Simulation summary

- monoclinic KLuW2O8: optB86b-vdW formation energy -2.71 eV per atom
- Ba2V2Te2O11 in P21/m: hybrid DFT (HSE06) formation energy -2.21 eV per atom
- La2 S5 Zr1 in Pnma, orthorhombic: DFT (r2SCAN) formation energy -2.30 eV per atom
- Ce1 Ru2 Si2 in I4/mmm, tetragonal: vdW-DF2 formation energy -0.73 eV per atom
- L12 ScPt3 in Pm-3m: LAK formation energy -1.05 eV per atom [experiment: formation enthalpy = -380 kJ/mol]
- Cr5 Se8 Tl1 in C2/m, monoclinic: DFT (r2SCAN) formation energy -0.82 eV per atom
- B2 NiGa: DFT (r2SCAN) formation energy -0.36 eV per atom [experiment: formation enthalpy = -89.81 kJ/mol, or -0.4654 eV/atom (powder, 298 K, direct synthesis calorimetry)]
- CsCl-type LuPd in Pm-3m, cubic: RPBE formation energy -0.90 eV per atom